Y2Ga2Sn2N (I4/mmm), on the lattice of Y2Ga2Ge2N | DFT-PBEsol | density of states within about 0.2 eV of the Fermi level: 0.408 states/eV per atom
BrFN2Sr4 (R-3m) | PET-MAD-S 1.6 (machine-learned potential) (remark: without LO-TO splitting) | highest zone-center phonon: 460 cm-1
FeHHf (Pmma) | SevenNet-l3i5 (machine-learned potential) | formation energy: -0.36 eV/atom
Mg5SSeTe3 (R3m), +2.4% uniaxial strain along [1-100], other dimensions held | TM | calculated band gap: 1.84 eV
orthorhombic BeN2Si (Pna2_1), -0.5% biaxial strain in the (010) plane | hybrid DFT (HSE06) | volume: 8.2 Å³/atom [measured: unstrained BeN2Si (Pna21): volume 8.36 Å³/atom (diffraction)]
In5Ga2PSb6 (R3m), -2% biaxial strain in the (0001) plane | hybrid DFT (HSE06) | calculated band gap: 0.00 eV
CoPdSi2 (P2_1) | WC (remark: doubtful: it includes the strain energy of another functional's geometry) | formation energy: -0.47 eV/atom
GeLi2Se4Sr (I-42m), at 0.5 GPa | hybrid DFT (HSE06) | change in volume: -1.350 %
N2O5Zr4 (I4cm), -2% biaxial strain in the (110) plane | MACE-MPA-0+D3(BJ) (machine-learned potential) | energy relative to the unstrained cell: 10.94 meV/atom | mean in-plane stress, positive in tension: -7.356 GPa
LiMgAg2Au3 (C2) | MACE-MPA-0 (machine-learned potential) | formation energy: -0.27 eV/atom
Ga2Te5 (I4/m) | DSH | calculated band gap: 1.69 eV [measured: Ga2Te5 (I4/m): smallest direct gap 1.36 eV (film, optical absorption corrected for scattering)]
CSe2 (Pa-3) | optB88-vdW | volume: 29.7 Å³/atom
ordered W0.75Mo0.25O3 (I4mm), -2.4% uniaxial strain along [100] | GW (G0W0 from r2SCAN) (remark: doubtful) | extinction coefficient at 589 nm: 0.061
Sn4Cd2S3Te3 (P3m1) | DFT (r2SCAN) | formation energy: -0.36 eV/atom
C3H5N3O8 (Cmc2_1), at 2 GPa | r2SCAN+D3(BJ) | longest distance from C to its first shell of neighbours: 1.085 Å | change in volume: -8.948 %
Ga4AlN2As3 (R3m), +2% biaxial strain in the (0001) plane, other dimensions held | PET-MAD-S 1.6 (machine-learned potential) | energy relative to the unstrained cell: 9.049 meV/atom | mean in-plane stress, positive in tension: 3.927 GPa
Ca2Ti2SnO8 (C2/m), +3% uniaxial strain along [001] | DD-RSH-CAM | calculated band gap: 6.38 eV
Ca4N2ClI (R-3m) | SCAN+rVV10 (remark: doubtful: it includes the strain energy of another functional's geometry) | formation energy: -1.69 eV/atom
LiO6Pb2Ti (R3) | DFT (r2SCAN) | volume: 12.6 Å³/atom
FeGaMnV (F-43m) | DFT (r2SCAN) (remark: doubtful) | formation energy: -0.21 eV/atom
CHf6N2 (P-31m) | SevenNet-0 (machine-learned potential) | bulk modulus: 176 GPa
LuNbO4 (I4_1/amd) | DFT (LDA) | calculated smallest direct gap: 4.034 eV
Fe7Ir (I4/mmm) | vdW-DF | magnetic moment: 2.19 μB/atom
LiNaO6Ta2 (R3), R3 order with 50% unlike pairs | SG4 | volume: 12.4 Å³/atom